Simulation summary

[PBE] rutile hafnium oxide(100) surface, 7.3 Å thin film: mean distance to the closest neighbouring atom = 2.010 Å, extent of the slab's atomic coordinates along the surface normal = 6.819 Å, shortest interatomic distance d_min = 1.984 Å
[LDA] tetragonal MgPbO2 in P4mm, ultrathin sheet, 2L (remark: doubtful): IP = 4.86 eV
[vdW-DF-cx] rhombohedral Ag2Al5 in R-3m, Ag_i[0] defect, Al-rich case, periodic cell with 28 atoms (remark: doubtful: it includes the strain energy of another functional's geometry): energy of formation = 3.45 eV
[PBEsol] orthorhombic TaNbO5 in Pmc21 (remark: doubtful): harmonic average of the effective mass of holes over crystal directions = 5.046 m_e
[PBEsol] orthorhombic silver copper sulfide in Cmcm: V/N = 17.8 Å^3/atom; vs experimental value: volume = 18.00 Å³/atom (diffraction)
[PET-OMAD-S (machine-learned potential)] orthorhombic Si2CN4(100) surface in Aea2, 11.1 Å thin film: surface energy = 1.27 J/m²
[PBEsol] ThSi2-type barium digermanide: formation energy from the elements = -0.55 eV atom⁻¹
[PBE] orthorhombic ordered Hf0.5Zr0.5C in Pmmn: mean density of states in a window of roughly ±0.4 eV centred on E_F = 0.144 states/eV per atom
[PBE] HfTaTe4, ultrathin sheet: mean density of states in a window of roughly ±0.4 eV centred on E_F = 0.486 states/eV per atom
[PBE+D3(BJ)] monoclinic ordered HfS0.5Se1.5 in C2/m, ultrathin sheet, 2L: CBM depth below vacuum = 5.08 eV
[PBE+D3(BJ)] orthorhombic NbMoSe4 in Pmma, ultrathin sheet, 2L: WF = 5.51 eV
[HSE06+D3(BJ)] Y2ScGaN4 in R3m, (11-20) surface, 8.2 Å film: calculated lowest direct band-gap energy E_dir = 1.675 eV
[PBEsol] orthorhombic AuCuO in Cmme, Co_Cu defect, sublattice concentration 1/8 (remark: doubtful): unit-cell parameter b = 7.190 Å
[PBE] hexagonal ordered Ta0.5Nb0.5P(11-20) surface in P-6m2, 8.2 Å thin film: WF = 3.81 eV
[HSE06] rock salt rubidium bromide in Fm-3m, H_i[0] defect, supercell size: 32 atoms: calculated largest gap near E_F = 3.765 eV, calculated occupied-unoccupied gap = 3.765 eV, net magnetic moment of the simulation cell (spin only) = 1 μ_B, maximum spin magnetic moment on a single atom = 0.356 μ_B; vs experimental value: undoped RbBr (rocksalt, Fm-3m): band gap = 7.4 eV
[PBE] ordered Sn0.5Ge0.5Te1.5Se0.5, ultrathin sheet: calculated energy band gap = 0.00 eV
[PET-OMAD-S (machine-learned potential)] tetragonal PdAu3 in I4/mmm: formation energy from the elements = -0.08 eV atom⁻¹; vs experimental value: PdAu3 (alloy, Fm-3m): formation enthalpy = -32 kJ/mol, or -0.082 eV/atom (298 K, direct reaction calorimetry)
[PBEsol] tetragonal ordered Sn0.5Ge0.5O2(110) surface in I41md, 9.4 Å thin film (remark: doubtful: it includes the strain energy of another functional's geometry): surface energy = 1.05 J/m²
[LDA] trigonal Ga3AlN3As in P3m1 (remark: doubtful): mean density of states in a window of roughly ±0.4 eV centred on E_F = 0.109 states/eV per atom
[PBEsol] silicon disulfide, film with its surfaces parallel to the (110) planes, roughly 10 angstroms thick: IP = 6.75 eV
[PBE0@PBE] orthorhombic arsenic pentoxide in Fdd2, v_O[0] defect (site 1 of 3), supercell size: 28 atoms: calculated largest gap near E_F = 4.905 eV, calculated occupied-unoccupied gap = 4.905 eV
[r2SCAN+SOC] trigonal platinum dibismuthide in P31m: calculated energy band gap = 0.00 eV; vs experimental value: band gap = 0 eV (trigonal layered, metallic, no gap)
[SevenNet-l3i5 (machine-learned potential)] trigonal GaAlInP3 in P3m1: formation energy from the elements = -0.41 eV atom⁻¹
[B3LYP] Al4P3As in Amm2, Hg substituting for Al (next to 1 As and 3 P), 1 in 16 (remark: doubtful): net magnetic moment of the simulation cell (spin only) = 0.003 μ_B, maximum spin magnetic moment on a single atom = 0.001 μ_B
[TPSS] A15 V3Al, Cd_Al defect, sublattice concentration 1/8: mean density of states in a window of roughly ±0.4 eV centred on E_F = 1.404 states/eV per atom, maximum spin magnetic moment on a single atom = 0.001 μ_B
[PBEsol] trigonal Ga3PAsSb in P3m1, P_As[0] defect, 24-atom simulation cell, with respect to the elemental phases (remark: doubtful): energy of formation = -0.07 eV
[PBE] trigonal ordered Cd0.5Hg0.5S0.5Te0.5(11-20) surface in P3m1, 8.9 Å thin film: mean distance to the closest neighbouring atom = 2.592 Å, extent of the slab's atomic coordinates along the surface normal = 7.585 Å, shortest interatomic distance d_min = 2.490 Å
[revPBE] tetragonal BeTa2(101) surface in I4/mcm, 9.4 Å thin film (remark: doubtful: it includes the strain energy of another functional's geometry): surface energy = 2.97 J/m²
[PBEsol] trigonal TaSiC2 in P3m1, As_C defect (next to 3 Si and 1 Ta), dopant: As, 12.5%: mean density of states in a window of roughly ±0.4 eV centred on E_F = 0.297 states/eV per atom
[PBE+D3(BJ)] trigonal ZrPI in P3m1: electron band mass = 0.69 m_e
[PBE] trigonal Hf2TiCN2 in P3m1, v_Ti[0] defect, supercell size: 24 atoms: mean density of states in a window of roughly ±0.4 eV centred on E_F = 0.158 states/eV per atom
[PBE] trigonal WSiC2(11-20) surface in P3m1, 6.2 Å thin film (remark: doubtful: it includes the strain energy of another functional's geometry): surface energy = 1.99 J/m²